{"compound": "B6O", "space_group": "R-3m", "system": "6 GPa", "method": "optPBE-vdW", "volume [Å³/atom]": 7.2, "experiment": "B6O (R-3m) at ambient pressure: volume = 7.37 Å³/atom (diffraction)"}
{"compound": "O3SZn4", "space_group": "I-42m", "system": "8 GPa", "method": "CHGNet 0.3.0 (machine-learned potential)", "volume [Å³/atom]": 13.3}
{"compound": "D022 TaPd3", "space_group": "I4/mmm", "system": "+3.6% uniaxial strain along [100]", "method": "r2SCAN meta-GGA", "volume [Å³/atom]": 15.3, "experiment": "unstrained TaPd3 (I4/mmm): volume = 15.01 Å³/atom (diffraction)"}
{"compound": "Zr3AgAl3Si2", "space_group": "P-62m", "method": "optB86b-vdW", "volume [Å³/atom]": 17.3}
{"compound": "Cu7Rh", "space_group": "Fm-3m", "method": "AM05", "volume [Å³/atom]": 11.7}
{"compound": "Cd2MgS3", "space_group": "P3m1", "system": "(0001) in-plane biaxial strain of -3%", "method": "MACE-MPA-0 (machine-learned potential)", "volume [Å³/atom]": 24.4}
{"compound": "HLiLu2O3", "space_group": "Immm", "method": "DFT (PBEsol)", "volume [Å³/atom]": 9.6}
{"compound": "BiSO", "space_group": "I4/mmm", "method": "PET-OMAD-S (machine-learned potential)", "volume [Å³/atom]": 18.4}
{"compound": "InGaN2", "space_group": "I-42d", "method": "CHGNet 0.3.0 (machine-learned potential)", "volume [Å³/atom]": 13.7}
{"compound": "ordered Ta1.5Nb0.5VC3", "space_group": "P3m1", "method": "TPSS", "volume [Å³/atom]": 10.5}
{"compound": "AlMnPtRh", "space_group": "F-43m", "method": "DFT (PBEsol)", "volume [Å³/atom]": 13.8}
{"compound": "AgGaTa", "space_group": "P4/nmm", "method": "r2SCAN meta-GGA", "volume [Å³/atom]": 17.1}
{"compound": "MgSb2Sr2", "space_group": "Cmc21", "system": "uniaxial strain ∥ [001]: -2.4%", "method": "r2SCAN meta-GGA", "volume [Å³/atom]": 33.9}
{"compound": "Zr2Bi", "space_group": "I4/mmm", "method": "PET-MAD-S 1.6 (machine-learned potential)", "volume [Å³/atom]": 24.0}
{"compound": "TiGeO4", "space_group": "P21/c", "method": "rigid-ion Morse (force field)", "volume [Å³/atom]": 9.9}
{"compound": "rutile O2Ti", "space_group": "P42/mnm", "system": "2.5 GPa", "method": "MS-PBEl", "volume [Å³/atom]": 10.6, "experiment": "O2Ti (P42/mnm) at ambient pressure: volume = 10.41 Å³/atom (diffraction)"}